Simulation summary

Q: What does GGA-PBEsol give for monoclinic ReTcB4 (C2/m, monoclinic) (+1.5% equibiaxial strain in (001), other strain components zero)?
A: The electronic density of states near the Fermi level (within about 0.4 eV) is 0.228 states/eV per atom, the strain energy per atom is 11.00 meV/atom and the average in-plane stress (σxx + σyy)/2 (tensile > 0) is 12.95 GPa.

Task: estimate the DFT-LDA result for monoclinic CoNi4Si10 (C2/m, monoclinic) (uniaxial [010] strain of +1.5%).
Answer: electronic density of states near the Fermi level (within about 0.4 eV) 0.240 states/eV per atom

Task: estimate the rSCAN result for RePtS2Te2 (Imm2).
Answer: electronic density of states near the Fermi level (within about 0.4 eV) 0.433 states/eV per atom

Task: estimate the GGA-PBE result for trigonal Hf2SSe2Te (P3m1, trigonal) (P3m1 configuration, 40% heteroatomic pairs).
Answer: electronic density of states near the Fermi level (within about 0.4 eV) 0.173 states/eV per atom

Task: estimate the GGA-PBE result for Co4NiSi10 (I4/m).
Answer: electronic density of states near the Fermi level (within about 0.4 eV) 0.284 states/eV per atom

Q: What does GGA-PBEsol give for monoclinic ordered Si2.5Ge0.5Sb4 (Pm, monoclinic)?
A: The electronic density of states near the Fermi level (within about 0.4 eV) is 0.320 states/eV per atom.

Q: What does GFN1-xTB (tight binding) give for trigonal NbWSe4 (P-3m1, trigonal)?
A: The electronic density of states near the Fermi level (within about 0.4 eV) is 0.545 states/eV per atom.

Task: estimate the GGA-PBEsol result for trigonal InGa5NAs5 (P3m1, trigonal).
Answer: electronic density of states near the Fermi level (within about 0.4 eV) 0.084 states/eV per atom

Task: estimate the vdW-DF-C09 result for monoclinic Sn3PbGe4Si4 (Cm, monoclinic) (uniaxial [010] strain of +1%).
Answer: electronic density of states near the Fermi level (within about 0.4 eV) 0.060 states/eV per atom

Task: estimate the GGA-PBEsol result for Co3C (Pnma).
Answer: electronic density of states near the Fermi level (within about 0.4 eV) 1.116 states/eV per atom, spin polarisation of the electronic states near the Fermi level -47.73 % and maximum atom-resolved spin moment 0.987 μB

Q: What does vdW-DF-cx give for cubic NiSnSe (P2_13, cubic) (at the lattice parameters of PtSnSe)?
A: The electronic density of states near the Fermi level (within about 0.4 eV) is 0.503 states/eV per atom.

Task: estimate the MS2 result for hexagonal TiCo6Ge3Si3 (P-6m2, hexagonal).
Answer: electronic density of states near the Fermi level (within about 0.4 eV) 0.492 states/eV per atom

Task: estimate the optB88-vdW result for trigonal Al2B4N5As (P3m1, trigonal) (under 6 GPa).
Answer: electronic density of states near the Fermi level (within about 0.4 eV) 0.167 states/eV per atom

Q: What does GGA-PBEsol give for orthorhombic MnFe2Co3Ni6 (Pmm2, orthorhombic) (at the lattice parameters of MnFe2Pd3Ni6)?
A: The electronic density of states near the Fermi level (within about 0.4 eV) is 1.020 states/eV per atom, the spin polarisation of the electronic states near the Fermi level is -45.63 % and the maximum atom-resolved spin moment is 3.189 μB.

Q: What does GGA-PBEsol give for orthorhombic HfRu2IrO8 (Pmmm, orthorhombic) ((100)-plane biaxial strain: +3%)?
A: The electronic density of states near the Fermi level (within about 0.4 eV) is 0.631 states/eV per atom.

Task: estimate the MS2 result for NiIr (P4/mmm).
Answer: electronic density of states near the Fermi level (within about 0.4 eV) 1.180 states/eV per atom

Q: What does DFT-LDA give for TaSiC2 (Pm) (+1% biaxial strain in the (001) plane)?
A: The electronic density of states near the Fermi level (within about 0.4 eV) is 0.284 states/eV per atom, the strain energy per atom is 2.589 meV/atom and the average in-plane stress (σxx + σyy)/2 (tensile > 0) is 3.975 GPa.

Task: estimate the GGA-PBE result for Fe4Ta2O9 (P-3c1) (-0.75% biaxial strain in the (0001) plane).
Answer: electronic density of states near the Fermi level (within about 0.4 eV) 0.533 states/eV per atom, spin polarisation of the electronic states near the Fermi level -99.77 %, maximum atom-resolved spin moment 3.599 μB, strain energy per atom 1.067 meV/atom and average in-plane stress (σxx + σyy)/2 (tensile > 0) -1.864 GPa

Q: What does GGA-PBE give for HfZrTi2Ge4Si4 (C2) (+2.4% uniaxial strain along [100])?
A: The electronic density of states near the Fermi level (within about 0.4 eV) is 0.366 states/eV per atom.

Q: What does GGA-PBEsol give for trigonal AuCuSn2 (P3m1, trigonal) (uniaxial [0001] strain of -1%)?
A: The electronic density of states near the Fermi level (within about 0.4 eV) is 0.329 states/eV per atom.

Task: estimate the AM05 result for antiperovskite Mn3GaC (FM).
Answer: electronic density of states near the Fermi level (within about 0.4 eV) 0.899 states/eV per atom, spin polarisation of the electronic states near the Fermi level -24.45 % and maximum atom-resolved spin moment 1.350 μB
Experiment gives Mn3GaC (Pm-3m) an ordered moment of 1.54 μB (powder, for Mn, 150 K, neutron diffraction).

Task: estimate the DFT-LDA result for monoclinic VSnS4 (P2/m, monoclinic) (at the lattice parameters of VSnSe4).
Answer: electronic density of states near the Fermi level (within about 0.4 eV) 0.652 states/eV per atom and maximum atom-resolved spin moment 0.545 μB

Task: estimate the GGA-PBE result for monoclinic Pt2Ni6GeSi7 (Pm, monoclinic) (-3% equibiaxial strain in (001), other strain components zero).
Answer: electronic density of states near the Fermi level (within about 0.4 eV) 0.304 states/eV per atom, strain energy per atom 31.46 meV/atom and average in-plane stress (σxx + σyy)/2 (tensile > 0) -13.66 GPa

Q: What does LAK give for orthorhombic ordered Ta0.5Nb0.5N (Imm2, orthorhombic) (Imm2 configuration, 58% heteroatomic pairs)?
A: The electronic density of states near the Fermi level (within about 0.4 eV) is 0.051 states/eV per atom.